First-principles data

CdMgS4Zn2 [No. 82] by r2SCAN+rVV10 => volume 21.4 Å3/atom
Li8SiO6 [P63cm] by HSE06 => volume 8.9 Å3/atom; vs measured: volume = 9.03 Å³/atom (diffraction)
CuAu-ordered CuInS2 by r2SCAN => volume 21.2 Å3/atom; vs measured: CuInS2 (I-42d): volume = 21.04 Å³/atom (diffraction)
Mg3O8V2 [No. 64] by r2SCAN+U+rVV10 => volume 10.9 Å3/atom
Cd17Tl2 [R-3m] by r2SCAN => volume 23.6 Å3/atom
F4LiV [No. 14] by r2SCAN => volume 10.8 Å3/atom
GeZr [No. 62] by r2SCAN => volume 18.8 Å3/atom
HfSb [Cmcm] by vdW-DF-cx => volume 22.4 Å3/atom
AsCdSb [No. 160] by rev-vdW-DF2 => volume 25.4 Å3/atom
telluronevskite (Bi3Se2Te) by HSE06 => volume 33.0 Å3/atom
NiRe3Ti4 [No. 229] by r2SCAN => volume 14.6 Å3/atom
C5N4 [No. 161] by r2SCAN => volume 15.8 Å3/atom
kesterite-type Ag2GeS4Zn by HSE06+D3 => volume 20.8 Å3/atom
PrTl3 [No. 221] by r2SCAN => volume 28.0 Å3/atom; vs measured: volume = 26.83 Å³/atom (diffraction)
MoO4Sc [No. 2], spin-paired calculation by r2SCANh => volume 11.4 Å3/atom
CdZn3Se4 [P-43m] by r2SCAN+rVV10 => volume 23.8 Å3/atom
Ir3Se8 [No. 148] by r2SCAN => volume 19.8 Å3/atom
GeN2Ti3 [No. 194] by r2SCAN => volume 11.6 Å3/atom
ordered Sc0.5In0.5N [No. 26] by r2SCAN => volume 14.9 Å3/atom
L12 Ag3Mg [No. 221] by r2SCAN => volume 17.4 Å3/atom; vs measured: volume = 17.34 Å³/atom (diffraction)
Mg2GeS4 [Pnma] by r2SCAN+rVV10 => volume 20.3 Å3/atom
GaNiPr3 [No. 26] by r2SCAN => volume 26.5 Å3/atom
TbBiSe3 [R3m] by r2SCAN => volume 29.7 Å3/atom
BiO8P2Sc [No. 119] by HSE06 => volume 11.9 Å3/atom